DFT results

Calculations on PdCdMg$_{4}$As$_{4}$ (Pm) with MACE-MPA-0 (machine-learned potential) yield a shear modulus (Hill average) of 13.42 GPa, a Young's modulus (Hill average) of 37.27 GPa, a Poisson's ratio (Hill average) of 0.389, a longitudinal speed of sound in a polycrystal of 3.898 km/s, a transverse speed of sound in a polycrystal of 1.663 km/s and an elastic Debye temperature of 202.6 K.
With PET-MAD-S 1.6 (machine-learned potential), we obtain for Sr2TlAsI2 (P-6m2) a shear modulus (Hill average) of 10.77 GPa, a Young's modulus (Hill average) of 28.31 GPa, an elastic constant C11 of 35.66 GPa, an elastic constant C12 of 21.88 GPa, an elastic constant C13 of 16.44 GPa and an elastic constant C33 of 48.96 GPa.
Calculations on Hg$_{2}$Cd$_{4}$S$_{3}$Se$_{3}$ (P3m1) with Stillinger-Weber (force field) yield a shear modulus (Hill average) of 30.50 GPa, a Young's modulus (Hill average) of 77.86 GPa, an elastic constant C11 of 101.0 GPa, an elastic constant C12 of 38.38 GPa, an elastic constant C13 of 34.49 GPa and an elastic constant C33 of 105.2 GPa.
Calculations on MoRuSi (P-62m) with PET-OMat-S (machine-learned potential) yield a shear modulus (Hill average) of 103.1 GPa, a Young's modulus (Hill average) of 270.9 GPa, an elastic constant C11 of 403.2 GPa, an elastic constant C12 of 159.1 GPa, an elastic constant C13 of 180.8 GPa and an elastic constant C33 of 333.9 GPa.
Calculations on GaIn$_{2}$YO$_{6}$ (R3) with SevenNet-0 (machine-learned potential) yield a shear modulus (Hill average) of 53.77 GPa, a Young's modulus (Hill average) of 143.7 GPa, an elastic constant C11 of 249.7 GPa, an elastic constant C12 of 139.2 GPa, an elastic constant C13 of 94.61 GPa and an elastic constant C33 of 185.9 GPa.
Calculations on GaAs (P63/mmc) with PET-OMat-S (machine-learned potential) yield a shear modulus (Hill average) of 11.59 GPa, a Young's modulus (Hill average) of 33.05 GPa, an energy relative to the wurtzite structure of 328.2 meV/atom, a Poisson's ratio (Hill average) of 0.425, a longitudinal speed of sound in a polycrystal of 3.827 km/s and a transverse speed of sound in a polycrystal of 1.378 km/s. Measurements on GaAs (F-43m) find a shear modulus of 46.6 GPa, a Young's modulus of 119 GPa (single crystal), a longitudinal speed of sound of 5.2 km/s (293 K) and a transverse speed of sound of 3.35 km/s (single crystal, 300 K, piezoelectrically active shear mode). Measurements on GaAs (sphalerite, F-43m) find a Poisson's ratio of 0.29.
Calculations on 2H-zinc monoselenide with DFT (PBEsol) yield a shear modulus (Hill average) of 28.17 GPa, a Young's modulus (Hill average) of 73.88 GPa, an elastic constant C11 of 105.1 GPa, an elastic constant C12 of 50.03 GPa and an elastic constant C13 of 38.19 GPa. When ZnSe (F-43m) is measured, the shear modulus is 29.1 GPa and the Young's modulus is 70 GPa.
With DFT (PBEsol), we obtain for zinc-blende Sn$_{0.5}$Ge$_{0.5}$ a shear modulus (Hill average) of 30.85 GPa, a Young's modulus (Hill average) of 77.40 GPa, an elastic constant C11 of 82.01 GPa, an elastic constant C12 of 37.79 GPa, an elastic constant C44 of 38.56 GPa and a Poisson's ratio (Hill average) of 0.254.